Computed values

| compound | symmetry | case | method | remark | result | experiment |
|---|---|---|---|---|---|---|
| BaTiSe3 | P63/mmc | +2% uniaxial strain along [0001], other dimensions held | DFT-PBEsol | doubtful | N(E) within ~0.2 eV of EF 0.342 states/eV per atom | - |
| Ruddlesden–Popper K2SrTa2O7 | - | -1% uniaxial strain parallel to [110] | DFT-r2SCAN | - | hole conductivity effective mass (directional harmonic mean) 1.956 mₑ; total energy per atom referenced to zero strain 0.992 meV/atom; applied uniaxial stress (σ > 0 for tension) -2.211 GPa | - |
| A15 Nb3Sn | Pm-3n | -3% biaxial strain in (110), no Poisson relaxation | DFT-HSE06 | doubtful: the cells may differ in a second way, such as a distortion that only some of them made, so their differences needn't come from the stated change | N(E) within ~0.2 eV of EF 0.822 states/eV per atom | - |
| tetragonal La2Hf2O5Se2 | I4/mmm | - | DFT-PBEsol | - | calculated direct band gap 1.712 eV | - |
| trigonal ordered Ga0.875Al0.125Te0.375Se0.625 | P3m1 | - | r2SCAN+D3(BJ) | - | hole conductivity effective mass (directional harmonic mean) 0.317 mₑ | - |
| GaAl3N2P2 | P3m1 | -0.75% biaxial strain in the (11-20) plane | DFT-r2SCAN | - | total energy per atom referenced to zero strain 1.337 meV/atom; average in-plane stress (tensile positive) -1.859 GPa | - |
| monoclinic C2H6Zn | P21/c | external pressure of 4 GPa | TASK | - | calculated direct band gap 5.936 eV | - |
| tetragonal scheelite LuNbO4 | - | - | MACE-MPA-0 (machine-learned potential) | - | E_f -3.29 eV per atom | - |
| rhombohedral Sc2FeVO6 | R3 | -2.4% biaxial strain in (0001), no Poisson relaxation | PET-OMat-S (machine-learned potential) | - | total energy per atom referenced to zero strain 19.37 meV/atom; average in-plane stress (tensile positive) -11.86 GPa | - |
| orthorhombic GdCoPbSi2 | Ama2 | - | DFT-HSE06 | doubtful: it includes the strain energy of another functional's geometry | energy per atom referenced to the I4mm atomic arrangement -35.38 meV/atom | - |
| Mn3Ga5 | Pmmm | - | SevenNet-l3i5 (machine-learned potential) | - | E_f -0.07 eV per atom | - |
| hexagonal Fe2Au3Ge | P63/mmc | - | PBEsol+SOC | - | net magnetic moment μ 1.01 Bohr magnetons per atom | - |
| triclinic C10H14O4Pt | P-1 | external pressure of 2 GPa | r2SCAN+D3(BJ) | - | volume per atom 8.2 Å³/atom | C10H14O4Pt (P-1) at ambient pressure: volume = 9.54 Å³/atom (200 K, diffraction) |
| tetragonal Ti4N3 | I4/mmm | external pressure of 5 GPa | DFT-r2SCAN | - | N(E) within ~0.2 eV of EF 0.519 states/eV per atom | - |
| PuNi3 | Pm-3m | - | DFT-HSE06 | doubtful | net magnetic moment μ 1.16 Bohr magnetons per atom | - |
| monoclinic Y4CuO7 | C2/m | - | r2SCAN+rVV10 | - | N(E) within ~0.4 eV of EF 0.063 states/eV per atom | - |
| BiGaCl6 | R-3 | on the lattice of BiAlCl6 | DFT-HSE06 | - | calculated direct band gap 3.864 eV; shear modulus (VRH average) 18.03 GPa; VRH Young's modulus 44.50 GPa; single-crystal elastic constant C11 47.40 GPa; single-crystal elastic constant C12 8.05 GPa; single-crystal elastic constant C13 22.15 GPa | - |
| trigonal ReNb2S3Se3 | P3m1 | - | r2SCAN+D3(BJ) | - | volumetric mass density 6.552 g cm⁻³; average nearest-neighbor distance 2.487 angstrom; a 3.392 angstrom; cell length c 17.93 angstrom; average nearest-neighbor distance at the 6-coordinate Re site 2.466 angstrom | - |
| tetragonal NbRu5CoAl5 | I-4m2 | external pressure of 3 GPa | HSE12s | - | calculated band gap 0.00 eV | - |
| tetragonal ordered In0.8Al0.2P | I-4m2 | - | GFN1-xTB (tight binding) | without LO-TO splitting | maximum zone-center phonon frequency (no LO-TO splitting) 366 1/cm | - |
| Ti6CoS2 | P-62m | +5.4% shear strain between [0001] and [1-100] | PBEsol+DMFT | - | highest long-lived on-site d-electron moment in the paramagnetic (PM) phase 0.161 μB; largest equal-time local magnetic moment of any d shell 1.630 μB; mass enhancement m*/m 1.219 | - |
| Y2Pd3ZnSi4 | P-4m2 | - | PBEsol+SOC | - | N(E) within ~0.2 eV of EF 0.309 states/eV per atom | - |
| hexagonal W2MoS6 | P-6m2 | - | rVV10 | - | volume per atom 19.1 Å³/atom | - |
| monoclinic C4H3RuO4P | Cc | - | r2SCAN+D3(BJ) | doubtful | hole conductivity effective mass (directional harmonic mean) 6.803 mₑ | - |
| monoclinic Mn2GeCl6 | C2/m | - | PBEsol+DMFT | - | highest long-lived on-site d-electron moment in the paramagnetic (PM) phase 4.870 μB; largest equal-time local magnetic moment of any d shell 4.883 μB | - |
| rhombohedral LiZnIn2 | R-3m | - | AM05 | doubtful | mean Fermi velocity ⟨vF⟩ 8.978 10⁵ m/s | - |
| tetragonal ZrNi2Si2 | I4/mmm | under biaxial strain of -1% in the (001) plane | DFT-PBEsol | - | N(E) within ~0.2 eV of EF 0.630 states/eV per atom; total energy per atom referenced to zero strain 2.046 meV/atom; average in-plane stress (tensile positive) -2.424 GPa | - |
| tetragonal Sc4Pt3Zn | P4/mmm | - | DFT (LDA) | - | N(E) within ~0.2 eV of EF 0.602 states/eV per atom | - |
| monoclinic BaLaAlS4 | P21/m | - | DFT-PBEsol | - | electron effective mass m* 0.66 mₑ | - |
| Pd3Ga7 | Im-3m | - | LAK | doubtful: it includes the strain energy of another functional's geometry | E_f -0.30 eV per atom | - |
| YbOCl | R-3m | -3% uniaxial strain along [11-20], other dimensions held | rev-vdW-DF2 | 4f levels left out | calculated band gap 4.49 eV | - |
| tetragonal RuPtPdSi3 | P4mm | - | DFT-PBEsol | - | N(E) within ~0.2 eV of EF 0.411 states/eV per atom | - |